Calculated properties

NiSbSe (space group #198) by r²SCAN → density 7.57 g/cm³, energy above competing phases -15 meV/atom, cohesive energy 3.54 eV/atom, states at Fermi level 0.46 per eV per atom
HfTi3N (space group Pmn21) by r2SCAN+rVV10, from the optical spectrum → plasma energy of the free electrons 1.91 eV
Sn3HgSbP (space group #11) by r2SCAN+rVV10 → width of the hyperbolic range of photon energy 0.00 eV, chroma C* 1, lightness L* 85, redness a* -1, yellowness b* 0.0, least plasma energy over polarisations 3.08 eV
strontium gadolinium oxide (SrGd2O4) (space group #62) by Boltzmann equation in r2SCAN (remark: without scattering by spins) → ratio of the lattice thermal conductivity in r2SCAN at 300 K in the best direction to that in the worst 2.44, lattice thermal conductivity in r2SCAN at 300 K in the worst direction 2.06 W/(m K), mean lattice thermal conductivity at 300 K by the Boltzmann equation in r2SCAN 3.08 W/(m K)
praseodymium nickel nitride (Pr6Ni2N) (space group #14) by r²SCAN → phonon-limited resistivity at 300 K along the best direction in r2SCAN, with any correction for spin-orbit coupling 212.99 μΩ cm
Ir2InGa2 intermetallic (space group #129) by r²SCAN → volume 17 Å³ per atom
zirconium germanide (Zr3Ge2) (space group #127) by r²SCAN → phonon-limited resistivity at 300 K along the best direction in r2SCAN, with any correction for spin-orbit coupling 36.23 μΩ cm
germanium diselenide (space group #122) by HSE → lattice thermal conductivity along a at 300 K by the Boltzmann equation in HSE06 3.59 W/(m K), lattice thermal conductivity along b at 300 K by the Boltzmann equation in HSE06 3.59 W/(m K), lattice thermal conductivity along c at 300 K by the Boltzmann equation in HSE06 4.45 W/(m K), free path beyond which half of the heat is carried at 300 K by the Boltzmann equation in HSE06 32.1 nm, mean lattice thermal conductivity with one isotope of each element at 300 K by the Boltzmann equation in HSE06 4.00 W/(m K), share of the heat-carrying phonons' scattering that is by four-phonon collisions at 300 K by the Boltzmann equation in HSE06 18.3 %
titanium tantalum carbide (Ti5TaC6) (space group #12), (131) surface by r²SCAN → work function 4.2 eV
bismuth tin selenide (Bi2SnSe4) (space group #166) by HSE (remark: without spin-orbit coupling) → calculated band gap 0.6 eV
rock-salt zirconium carbide by r²SCAN → volume 13 Å³ per atom [experiment: volume = 12.98 Å³/atom (298 K, diffraction)]
ε-Ag3Sn (space group Pmmn) by r²SCAN → phonon-limited resistivity at 300 K along the best direction in r2SCAN 8.07 μΩ cm, ratio of the highest to the lowest resistivity by direction in r2SCAN 1.41, phonon-limited resistivity at 77 K by Ziman's formula in r2SCAN 2.06 μΩ cm, rise of the phonon-limited resistivity with temperature at 300 K in r2SCAN 0.343 % per K, Drude lifetime of the electrons at 300 K in r2SCAN 11.7 fs, plasma energy in r2SCAN 6.59 eV
calcium cadmium nitride (Ca2CdN2) (space group #139) by HSE → calculated band gap 0.9 eV
yttrium hafnium oxide (Y2HfO5) (space group #62) by r²SCAN → density 7.75 g/cm³, energy above competing phases 31 meV/atom, cohesive energy 7.44 eV/atom
scandium zirconium nitride (Sc2ZrN3) (space group #71) by r2SCAN+rVV10 → contrast of the reflectance between polarisations at 633 nm 23 points
HfZr2 intermetallic (space group #191), (0001) surface by r²SCAN → surface energy 2.1 J/m²